Crystal	Space group	Case	Theory	Remark	Result	experimental value
Y4C7	P21/c	-	HSE06	-	computed minimum direct band gap 1.23 eV	-
Ru$_{5}$Rh$_{7}$	Cmmm, #65	-	r²SCAN	-	compression modulus 305 GPa	-
NiAs-type CuSn	-	-	r²SCAN	-	modulus of rigidity 42 GPa; elastic modulus (E) 109 GPa	-
ReAl15C8	P3m1	-	r²SCAN	-	mass density 3.64 g/cm³; decomposition energy (negative if stable) 313 meV/atom; cohesive energy per atom 5.02 eV per atom; density of states at the Fermi level 0.17 per eV per atom	-
Ti$_{2}$Ga$_{2}$Al	P4/m, #83	-	r²SCAN	-	modulus of rigidity 83 GPa; elastic modulus (E) 202 GPa	-
LaIr$_{5}$(20-21)	P6/mmm, #191	-	r²SCAN	-	surface formation energy 1.8 J/m²	-
LuAgSn	P-62m	-	r²SCAN	-	mass density 9.83 g/cm³; decomposition energy (negative if stable) 15 meV/atom; cohesive energy per atom 4.00 eV per atom; density of states at the Fermi level 0.13 per eV per atom	-
Mg$_{2}$Ga$_{2}$Ti$_{2}$O$_{9}$	P-3c1, #165	spin polarization neglected	HSE06	-	enthalpy of formation -2.7 eV per atom	-
Zr$_{3}$Si$_{2}$	P4/mbm, #127	-	r2SCAN+rVV10	-	mass density 5.89 g/cm³; cohesive energy per atom 6.46 eV per atom; density of states at the Fermi level 0.763 per eV per atom	density = 5.9 g/cm³ (tetragonal, theoretical density)
HfMnSb$_{2}$	P-3m1, #164	-	r²SCAN	-	modulus of rigidity 43 GPa; elastic modulus (E) 106 GPa	-
NdCoSi$_{2}$(101)	Cmcm, #63	spin polarization neglected	r²SCAN	-	E$_{vac}$ − E$_{F}$ 3.9 eV	-
ScInS$_{3}$(110)	I4$_{1}$/amd, #141	-	r²SCAN	-	ΔE$_{ads}$ of undissociated H$_{2}$ at the r²SCAN level -0.19 eV	-
HgSnBi$_{2}$	I-42d, #122	-	r2SCAN+rVV10	-	volume 38 Å³ per atom	-
Sc2In4O9	P-3c1	neutral O vacancy	r2SCAN+rVV10	-	vacancy-induced change in total magnetic moment 0.00 Bohr magnetons	-
Ca$_{2}$PtO$_{4}$	Pbam, #55	-	r²SCAN	-	mass density 6.42 g/cm³; decomposition energy (negative if stable) -7 meV/atom; cohesive energy per atom 5.24 eV per atom	-
La$_{3}$GaO$_{6}$	Cmc2$_{1}$, #36	-	DD-r2SCANH with spin-orbit coupling	-	computed band-gap energy 6.5 eV	-
Ba$_{4}$Nb$_{2}$WO$_{12}$	R3m, #160	-	derived from a search for surface states (r2SCAN)	a learned potential puts a cut that couldn't be used 0.38 J/m² lower	surface-to-bulk band gap ratio (semilocal DFT) 95 %	-
Bi$_{3}$WO$_{7}$	C2, #5	-	r²SCAN	-	largest atom-resolved magnetic moment 0.35 Bohr magnetons; J$_{s}$ 0.00 T; E(lowest non-FM order) − E(FM) -11 meV per magnetic atom	-
Rb2InGe4As7	Cm	-	r2SCAN+rVV10	-	modulus of rigidity 20 GPa; elastic modulus (E) 47 GPa	-
Sc$_{2}$C	R-3m, #166	-	r²SCAN	-	mass density 3.18 g/cm³; cohesive energy per atom 5.80 eV per atom; density of states at the Fermi level 0.544 per eV per atom	-
scheelite-type YAsO$_{4}$	-	-	HSE06	-	computed minimum direct band gap 6.14 eV	-
YTa$_{3}$N$_{6}$	P2$_{1}$/m, #11	-	PBEsol	-	volume 11 Å³ per atom	-
CdBe$_{2}$Se$_{3}$	Fdd2, #43	Se-site As (As$_\text{Se}$)	the study of a defect (r2SCAN, against HSE06's band edges, with one trapped carrier's self-interaction removed)	-	formation energy of the defect with the Fermi level at mid-gap, under growth conditions that favour it 0.40 eV	-
AuGeTe(0001)	P-3m1, #164	-	r2SCAN+D4	-	E$_{vac}$ − E$_{F}$ 4.2 eV	-
ZrZn$_{8}$Ge$_{3}$Si$_{4}$P$_{16}$(110)	I-4, #82	-	r²SCAN	-	surface formation energy 1.2 J/m²	-
DyHCl$_{2}$	P6$_{3}$/mmc, #194	-	rev-vdW-DF2	-	mass density 5.03 g/cm³; decomposition energy (negative if stable) -39 meV/atom	-
CaY$_{2}$O$_{4}$(010)	Pnma, #62	against: GaN	band alignment (HSE06, as a correction to r2SCAN)	-	HSE06 conduction band offset relative to GaN 3.31 eV; valence-band discontinuity ΔE$_{v}$ seen by holes from GaN (HSE06 hybrid functional) -1.19 eV; HSE06 min(CBO, VBO) vs. GaN -1.19 eV	-
CO(111)	Pnma, #62	-	r2SCAN+rVV10	-	surface formation energy 0.1 J/m²	-
V$_{9}$O$_{22}$	P-1, #2	-	r2SCAN+U	-	enthalpy of formation -2.3 eV per atom	-
CaCu6Ge2	P4/mmm	(100) surface	the study of adsorption in HSE06+D4 (starting from r2SCAN's structures)	-	HSE06-D4 adsorption energy of COOH -1.91 eV; HSE06-D4 adsorption energy of HCOO -3.38 eV; adsorption energy of COOH relative to that of HCOO at the HSE06-D4 level 1.464 eV	-
Gd$_{2}$SiO$_{5}$	Pnma, #62	-	an estimate of Ce³⁺'s light (PBEsol ΔSCF and a learned potential's force constants)	-	predicted Stokes shift ΔS of the Ce³⁺ activator 0.18 eV; est. emission FWHM per band (Ce³⁺ doublet, 300 K) 177 meV	-
CsGeIO$_{6}$	P312, #149	-	HSE06	-	enthalpy of formation -1.0 eV per atom	-